Cs2NaBr3 (P-3m1)
functional: DFT (PBEsol)
atomic volume: 38.9 Å³ per atom

ordered HgSe0.75Te0.25 (P3m1)
functional: r2SCAN meta-GGA
atomic volume: 31.0 Å³ per atom

HfSnSe4 (Cmmm)
functional: DFT (PBEsol)
atomic volume: 27.2 Å³ per atom

MgAl2O4 (R3m), -0.5% biaxial strain in the (0001) plane
functional: PET-MAD-S 1.6 (machine-learned potential)
atomic volume: 9.3 Å³ per atom
lab value: unstrained MgAl2O4 (Fd-3m): volume = 9.87 Å³/atom (diffraction)